{"compound": "Ag3Mg9Y", "space_group": "C2/m", "method": "DFT-r2SCAN", "number of electrons in occupied 4d states per Y atom": 2.7, "centroid of the occupied Y 4d PDOS (E_F = 0) [eV]": -1.15, "number of electrons in occupied 4d states per Ag atom": 9.9, "centroid of the occupied Ag 4d PDOS (E_F = 0) [eV]": -5.28}
{"compound": "Pd5Ni4", "space_group": "I4/mmm", "method": "DFT-r2SCAN", "real relative permittivity (n² − k²) at 633 nm": -16, "Im(ε) at 633 nm": 19}
{"compound": "SnInBa", "space_group": "Imm2", "method": "DFT-r2SCAN", "formation energy [eV atom⁻¹]": -0.67}
{"compound": "CuBiTeO6", "space_group": "Pc", "method": "DFT-HSE06", "magnitude of the largest Cu magnetic moment within atomic spheres [μ_B]": 0.78, "magnitude of the largest O magnetic moment within atomic spheres [μ_B]": 0.14, "magnitude of the largest Bi magnetic moment within atomic spheres [μ_B]": 0.11}
{"compound": "ZrGaSi", "space_group": "Cmcm", "method": "DFT-r2SCAN", "nearest-neighbour spacing d(Si–Si) [Å]": 2.51, "nearest-neighbour spacing d(Ga–Ga) [Å]": 2.67, "d_NN(Zr–Si) [Å]": 2.73}
{"compound": "3R-NbSe2", "space_group": "R3m", "method": "r²SCAN+rVV10", "zz component of the Nb electric-field-gradient tensor in its principal axis system [×10²¹ V/m²]": -7.84, "(V_xx − V_yy)/V_zz at the Nb site": 0.00, "size of the Nb NMR quadrupolar coupling C_Q [MHz]": 60.6, "position of the highest-frequency peak in the niobium NQR spectrum [MHz]": 10.1, "expt.": "NbSe2 (P63/mmc): quadrupole coupling = 62 MHz (for Nb, roughly, for ⁹³Nb, above the charge-density-wave transition, by nuclear magnetic resonance)"}
{"compound": "InSr3P3", "space_group": "Cmce", "method": "r²SCAN+rVV10", "electron effective mass m* [mₑ]": 0.56}
{"compound": "VGaBeO4", "space_group": "Cmcm", "method": "r²SCAN+U", "formation energy [eV atom⁻¹]": -2.50}
{"compound": "TaTi2C3", "space_group": "Pnma", "method": "DFT-r2SCAN", "G [GPa]": 221, "Young modulus [GPa]": 529, "ν": 0.20, "calculated density [g/cm^3]": 8.25, "K [GPa]": 291, "A^U": 0.02}
{"compound": "C9H14CdKN3O10", "space_group": "P-1", "method": "r²SCAN+rVV10", "number of electrons in occupied 2p states per O atom": 4.8, "mean energy of the filled oxygen 2p states measured from the valence band edge [eV]": -2.83, "number of electrons in occupied 2p states per N atom": 3.8, "mean energy of the filled nitrogen 2p states measured from the valence band edge [eV]": -5.06, "number of electrons in occupied 1s states per H atom": 0.6, "mean energy of the filled hydrogen 1s states measured from the valence band edge [eV]": -5.20}
{"compound": "Sc7Sn3N2", "space_group": "I4/mmm", "method": "DFT-r2SCAN", "volume-normalised absorption cross-section of a small spherical particle in water over 400–700 nm [μm²/μm³]": 16, "volume-normalised absorption cross-section of a small spherical particle in water over 700–1350 nm [μm²/μm³]": 6.4}
{"compound": "AlCu3Y2Ge4", "space_group": "P-4m2", "method": "DFT-r2SCAN", "interband contribution to ε_2 at 0.5 eV": 83, "interband contribution to ε_2 at 0.75 eV": 32, "interband contribution to ε_2 at 1 eV": 27, "interband contribution to ε_2 at 1.25 eV": 24, "interband contribution to ε_2 at 1.5 eV": 27, "interband contribution to ε_2 at 2 eV": 23}